First-principles data

When Na2PtZrO5 (Pnma, no. 62) is calculated with r2SCAN, the mean atomic volume is 12 A^3/atom.
We ran r2SCAN on CoGaB (Pmma, no. 51) and found that its mean atomic volume is 11 A^3/atom.
As measured, RhSe2 (Pa-3) has a volume of 17.84 Å³/atom (diffraction). We ran r2SCAN+rVV10 on RhSe2 (Fd-3m, no. 227) and found that its mean atomic volume is 21 A^3/atom.
When Y2NiSnSe6 (Pbcn, no. 60) is calculated with r2SCAN+rVV10, the mean atomic volume is 22 A^3/atom.
When AuGe2BO6 (P-1, no. 2) is calculated with r2SCAN, the mean atomic volume is 11 A^3/atom.
We ran r2SCAN on Zn3InGaN4 (P-43m, no. 215) and found that its mean atomic volume is 13 A^3/atom.
We ran r2SCAN+rVV10 on Zn3O2S (P3, no. 143) and found that its mean atomic volume is 14 A^3/atom.
We ran r2SCAN on YAl3O6 (Pmc2_1, no. 26) and found that its mean atomic volume is 9 A^3/atom.
We ran r2SCAN+rVV10 on AuTaSe (P4/nmm, no. 129) and found that its mean atomic volume is 19 A^3/atom.
When Nd2CoMnO6 (C2/c, no. 15) is calculated with r2SCAN+U, the mean atomic volume is 11 A^3/atom.
When SnSe3 (P1) is calculated with r2SCAN+rVV10, the mean atomic volume is 28 A^3/atom.
When V5Mn4C3 (I4/mmm, no. 139) is calculated with r2SCAN, the mean atomic volume is 11 A^3/atom.
We ran r2SCAN on CaNiAu5As3 (Pmn21) and found that its mean atomic volume is 19 A^3/atom.
We ran r2SCAN on SrAlSbO4 (P-1, no. 2) and found that its mean atomic volume is 15 A^3/atom.
We ran r2SCAN+rVV10 on Ga2O(CN2)2 (Cmc2_1, no. 36) and found that its mean atomic volume is 16 A^3/atom.
When TaNb2O5 (P2_1/m, no. 11) is calculated with r2SCAN, the mean atomic volume is 11 A^3/atom.
We ran r2SCAN+rVV10 on Cu2Sn3SiN4 (Pm, no. 6) and found that its mean atomic volume is 19 A^3/atom.
When Sn2OBr2·H2O (P42) is calculated with r2SCAN+rVV10, the mean atomic volume is 20 A^3/atom.
When Fe2F5 (P-1) is calculated with r2SCAN+U, the mean atomic volume is 13 A^3/atom.
We ran r2SCAN+rVV10 on ZnGaSnSb3 (Cc) and found that its mean atomic volume is 30 A^3/atom.
When KAsN2 (I-42d, no. 122) is calculated with r2SCAN, the mean atomic volume is 14 A^3/atom.
When ScNbCu2Al2 (I-42d, no. 122) is calculated with r2SCAN, the mean atomic volume is 17 A^3/atom.
When TiReO4 (C2/m, no. 12) is calculated with r2SCAN, the mean atomic volume is 11 A^3/atom.
When CaMn2Co5 (P-3m1) is calculated with r2SCAN, the mean atomic volume is 16 A^3/atom.